1. Cu₂NiMnO₆ (R3, no. 146): r2SCAN+U net magnetization 0.10 μB/atom
2. Pd₃P₂S₈ (P-3m1, no. 164), temperature: 300: r2SCAN+rVV10 highest directional κ_L at 300 K (r2SCAN+vdW) 3.0 W/m-K, mean κ_lat at 300 K with no phonon–isotope scattering (r2SCAN phonon BTE) 2.86 W/m-K, relative weight of four-phonon processes in the scattering of heat-conducting phonons at 300 K (r2SCAN Boltzmann transport) 8 %, phonon mean free path at which the normalized cumulative κ_L reaches 0.5 (BTE with r2SCAN, T = 300 K) 36.3 nm
3. Th₂PdSi₃ (P6/mmm, no. 191): r²SCAN electrical resistivity of a square nanowire 8 nm wide at 300 K (r2SCAN) 58.9 μΩ cm
4. SnTa₂O₆ (C2/c, no. 15): r²SCAN cell volume per atom 13.0 A^3/atom; vs experiment: SnTa2O6 (Cc): volume 12.85 Å³/atom (diffraction)
5. K₂O₂ (P-62m, no. 189): r²SCAN enthalpy of formation -1.15 eV per atom; vs experiment: K2O2 (Cmce): formation enthalpy -495.8 kJ/mol (298 K)
6. RbIn₄Br₅ (P4/mmm, no. 123): r²SCAN minimum eigenvalue of the hole effective-mass tensor 0.45 m_e, maximum eigenvalue of the hole effective-mass tensor 4.43 m_e, valence-band DOS effective mass 1.10 m_e, energy separation between the highest and second-highest valence bands at the VBM k-point 0.59 eV, minimum splitting between the top two valence bands near the VBM 0.39 eV, splitting between the spin-up and spin-down valence band maxima 0.00 eV
7. Tl2AgCuI4 (I-42m): r2SCAN+rVV10 minimum optical vibrational frequency 21 cm^-1, highest Γ-point phonon frequency including LO–TO splitting 147 cm^-1, Cu vibrational wavenumber (in phase with its own images) 97 cm^-1
8. MgHCl (P4/nmm, no. 129): HSE06 calculated lowest direct bandgap 3.57 eV
9. PaCl4 (I41/amd): r2SCAN+rVV10 cell volume per atom 26.3 A^3/atom; vs experiment: volume 26.25 Å³/atom (diffraction)
10. Mg3MoN4 (Pmn21): r2SCAN with independent particles and HSE06's gap, at long wavelengths long-wavelength birefringence in the independent-particle approximation 0.028, long-wavelength refractive index (IPA) 2.28
11. AuAlSe₂ (Cc, no. 9): r²SCAN ρ_calc 6.43 g/cc, atomisation energy per atom 3.65 eV per atom
12. KICl₂ (P4/mmm, no. 123): r2SCAN+rVV10 net magnetization 0.00 μB/atom